First-principles data

We ran DFT-r2SCAN on Y4Ir7Ge6 in Im-3m and found that its volume is 17.2 Å³/atom. When Zn4Sn3O10 in No. 113 is calculated with DFT-r2SCAN, the volume is 11.8 Å³/atom. We ran PBE0 on CsRb2Hf3Ge3TaO16 in No. 8 and found that its volume is 21.2 Å³/atom. We ran DFT-r2SCAN on BaGe2As2 in No. 105 and found that its volume is 26.9 Å³/atom. In experiments on BaGe2As2 (P42mc), the volume is 26.26 Å³/atom (diffraction). When Au4Al3 in No. 229 is calculated with DFT-PBEsol, the volume is 17.0 Å³/atom. We ran DFT-r2SCAN on YCuPO in No. 129 and found that its volume is 15.3 Å³/atom. We ran r²SCAN+rVV10 on Ti2N2BrF in No. 99 and found that its volume is 17.7 Å³/atom. We ran DFT-r2SCAN on Co2Si3P in No. 115 and found that its volume is 12.4 Å³/atom. When Cs6Cu2Si2Te7Se in No. 6 is calculated with DFT-r2SCAN, the volume is 41.9 Å³/atom. When LiCuAsP3 in No. 4 is calculated with r²SCAN+rVV10, the volume is 17.4 Å³/atom. When Ga8Bi3Sb5 in P-4 is calculated with r²SCAN+rVV10, the volume is 29.6 Å³/atom. We ran DFT-r2SCAN on ScBO3 in No. 15 and found that its volume is 9.5 Å³/atom. As measured, ScBO3 (R-3c) has a volume of 9.93 Å³/atom (diffraction). We ran DFT-r2SCAN on TiNi2In2 in P-3m1 and found that its volume is 16.5 Å³/atom. We ran r²SCAN+D4 on SiB2C4SOClF27 in No. 1 and found that its volume is 14.3 Å³/atom. We ran DFT-r2SCAN on KH in Fm-3m and found that its volume is 22.6 Å³/atom. As measured, it has a volume of 23.15 Å³/atom (diffraction). When LiAl(TeO3)2 in R3 is calculated with HSE06+D3, the volume is 13.2 Å³/atom. We ran DFT-r2SCAN on CuFe2Se3 in No. 62 and found that its volume is 21.4 Å³/atom. We ran r²SCAN+rVV10 on Ba16NiZn2Si29 in No. 25 and found that its volume is 24.9 Å³/atom. When LiBC in No. 160 is calculated with vdW-DF3-opt2, the volume is 8.1 Å³/atom. When Ba2SrCa2Ge2N6 in C2/c is calculated with r²SCANh, the volume is 17.5 Å³/atom. When GdB3O6 in No. 9 is calculated with DFT-r2SCAN, the volume is 13.9 Å³/atom. In the lab, GdB3O6 (C2/c) shows a volume of 9.81 Å³/atom (diffraction). We ran DFT-r2SCAN on Cu2In3Sn in P4/nmm and found that its volume is 21.0 Å³/atom. We ran DFT-r2SCAN on Mg3Zr9C2N10 in No. 157 and found that its volume is 12.2 Å³/atom. When InMoTe2Br in Pca21 is calculated with r²SCAN+rVV10, the volume is 28.8 Å³/atom.